Computed values

Q: What does HSE06 fit to orders give for K2V3O8 in P4bm (transition: Curie)?
A: The Curie-Weiss temperature by the fit to orders in HSE06 is -3 K.
In the lab, it shows a Curie-Weiss temperature of -17 K (along c, from the ⁵¹V NMR shift, on a single crystal).